| formula | space group | case | measured | method | remark | result |
|---|---|---|---|---|---|---|
| Ca3MgCuAg | No. 139 | - | - | r²SCAN | - | density of states within about 0.4 eV of the Fermi energy 0.691 states/eV per atom; frequency of the highest optical mode at Γ in the computed cell 205.1 cm^-1; energy of mixing ΔE_mix (reference states: Ca3MgAg2 and Ca3MgCu2, both in space group P4/mmm) 6.778 meV/atom |
| TaMoVCrC2 | No. 99 | [110] axis strained uniaxially by -1% | - | HSE06 | - | wavenumber of the lowest-lying optical phonon at the Brillouin zone centre (negative if imaginary) 150.2 cm^-1 |
| KNaCa2F2Br4 | No. 38 | - | - | r²SCAN | - | wavenumber of the lowest-lying optical phonon at the Brillouin zone centre (negative if imaginary) 35.57 cm^-1; mean electronic dielectric constant ε∞ 2.586; orientationally averaged refractive index in the long-wavelength limit 1.608 |
| In4GaPSb4 | R3m | - | - | r²SCAN | - | wavenumber of the lowest-lying optical phonon at the Brillouin zone centre (negative if imaginary) 27.68 cm^-1 |
| zinc tin arsenide | No. 160 | - | - | r²SCAN | without LO-TO splitting | highest optical phonon frequency at Γ 243 cm^-1 |
| cesium bismuth bromide | No. 164 | - | highest zone-centre phonon = 191.1 cm⁻¹ (powder, 295 K, Raman scattering) | PBEsol | without LO-TO splitting | highest optical phonon frequency at Γ 188 cm^-1 |
| NaLi3Sr2S4 | No. 8 | - | - | r²SCAN | without LO-TO splitting | highest optical phonon frequency at Γ 385 cm^-1 |
| LaMgAuAg | No. 160 | - | - | LDA | - | density of states within about 0.2 eV of the Fermi energy 0.649 states/eV per atom; mean carrier speed at the Fermi energy 5.139 10⁵ m/s |
| dicopper tin trisulfide | No. 9 | - | a = 6.66, b = 11.54, c = 6.66 Å (powder, XRD, on the paper's own axes), density = 4.708 g/cm³ (monoclinic, single crystal, X-ray density) | PBEsol | - | a-axis lattice constant 6.592 angstrom; b lattice parameter 11.41 angstrom; c lattice constant 6.616 angstrom; mass density 4.847 g/cm3; mean NN distance 2.293 angstrom; β angle of the conventional unit cell 109.7 degrees |
| Pb2Ge3 | No. 74 | - | - | PBEsol | - | density of states within about 0.2 eV of the Fermi energy 0.209 states/eV per atom; Hill shear modulus 18.76 GPa; Young's modulus E in the Hill approximation 49.39 GPa; νH 0.316; longitudinal sound velocity vl (polycrystalline) 3.144 km/s; transverse elastic wave velocity in the polycrystal 1.630 km/s |
| Mg2Cu6B | No. 225 | - | - | r²SCAN | - | electron-phonon coupling strength λ 0.871; electronic mean free path at T = 300 K 4.711 nm |
| Li2Ga2Se3S | C2 | - | - | HSE06 | - | ΔEf -1.07 eV atom⁻¹ |
| RuRhGa2 | P4/mmm | - | - | PET-OMAD-S (machine-learned potential) | - | ΔEf -0.56 eV atom⁻¹ |
| CuAgB2S4 | I-4 | +2.4% biaxial strain in the (100) plane | - | PBEsol | - | volume 15.1 Å³ per atom |
| A15 Nb3Si | - | - | - | PBEsol | - | density of states within about 0.4 eV of the Fermi energy 1.083 states/eV per atom |
| CdZn3O4 | Amm2 | - | CdZn3O4 (alloy, P63mc): band gap = 2.46 eV (film, near-band-edge luminescence) | WC | - | computed E_gap 0.29 eV |